1. Cu2HgSnSSe3 in Cm, -1.5% strain applied along the [001] axis: r2SCAN cell parameter a 8.211 Å, b 8.257 Å, unit-cell edge length c 6.875 Å, crystal density 6.261 g/cm³, average nearest-neighbor distance 2.395 Å, shortest bond length from Sn to its first coordination sphere 2.462 Å
2. Y2ScAlN4 in C2/m, +2% strain applied along the [010] axis: PBEsol cell parameter a 10.66 Å, b 3.301 Å, unit-cell edge length c 5.617 Å, crystal density 5.215 g/cm³, average nearest-neighbor distance 2.249 Å, shortest bond length from Y to its first coordination sphere 2.343 Å
3. RaSrO4 in C2/m, at 12 GPa: HSE06 cell parameter a 6.545 Å, b 5.143 Å, unit-cell edge length c 5.142 Å, crystal density 7.247 g/cm³, average nearest-neighbor distance 1.821 Å, average distance from the Ra site to its 10 nearest neighbors 2.648 Å
4. KReBr6 in R-3, -1% (0001) biaxial strain: r2SCAN cell parameter a 6.916 Å, unit-cell edge length c 19.10 Å, crystal density 4.438 g/cm³, average nearest-neighbor distance 2.589 Å, shortest bond length from Br to its first coordination sphere 2.483 Å, maximum first-shell Br–neighbour separation r_max 2.483 Å
5. S8O in Pca21, at 2 GPa: r²SCAN+D3(BJ) cell parameter a 12.66 Å, b 7.752 Å, unit-cell edge length c 7.556 Å, crystal density 2.441 g/cm³, average nearest-neighbor distance 1.889 Å, shortest bond length from S to its first coordination sphere 1.481 Å; vs measured: S8O (Pca21): a = 13.197, b = 7.973, c = 8.096 Å (diffraction, on the paper's own axes); S8O (Pca21) at ambient pressure: density = 2.13 g/cm³
6. PbMg2Cl6 in P-31m: HSE06 cell parameter a 6.495 Å, unit-cell edge length c 6.253 Å, crystal density 3.405 g/cm³, average nearest-neighbor distance 2.551 Å, shortest bond length from Mg to its first coordination sphere 2.504 Å, maximum first-shell Mg–neighbour separation r_max 2.504 Å
7. beta-tridymite SiO2 in P63/mmc: HSE06 cell parameter a 5.231 Å, unit-cell edge length c 8.537 Å, crystal density 1.973 g/cm³, average nearest-neighbor distance 1.601 Å, shortest bond length from Si to its first coordination sphere 1.601 Å, maximum first-shell Si–neighbour separation r_max 1.601 Å; vs measured: a = 5.01, c = 8.18 Å (α-tridymite, hexagonal cell), density = 2.2 g/cm³ (high tridymite, given as specific gravity)
8. WMoRuCu in Pmm2, at 10 GPa: r2SCAN cell parameter a 2.727 Å, b 4.307 Å, unit-cell edge length c 4.683 Å, crystal density 13.42 g/cm³, average nearest-neighbor distance 2.644 Å, shortest bond length from W to its first coordination sphere 2.676 Å
9. WNb3S7Te in Pm, -2.4% (001) biaxial strain: r²SCAN+rVV10 cell parameter a 5.650 Å, b 3.265 Å, unit-cell edge length c 12.69 Å, crystal density 5.781 g/cm³, average nearest-neighbor distance 2.454 Å, shortest bond length from W to its first coordination sphere 2.389 Å
10. FeRuPt4Ni4 in P4mm: PBEsol cell parameter a 2.676 Å, unit-cell edge length c 17.81 Å, crystal density 15.26 g/cm³, average nearest-neighbor distance 2.572 Å, shortest bond length from Ru to its first coordination sphere 2.676 Å, maximum first-shell Ru–neighbour separation r_max 2.689 Å
11. NbMoCo in Cm, at 5 GPa: r2SCAN cell parameter a 8.022 Å, b 7.426 Å, unit-cell edge length c 6.126 Å, crystal density 9.561 g/cm³, average nearest-neighbor distance 2.528 Å, shortest bond length from Mo to its first coordination sphere 2.429 Å
12. KMnCl3 in Pm-3m, -3% biaxial strain in the (111) plane: HSE06 cell parameter a 4.987 Å, crystal density 2.689 g/cm³, average nearest-neighbor distance 2.686 Å, shortest bond length from Cl to its first coordination sphere 2.493 Å, maximum first-shell Cl–neighbour separation r_max 2.493 Å, strain perpendicular to the (111) plane 2.706 %; vs measured: unstrained KMnCl3 (tetragonal perovskite): density = 2.67 g/cm³ (flotation in toluene)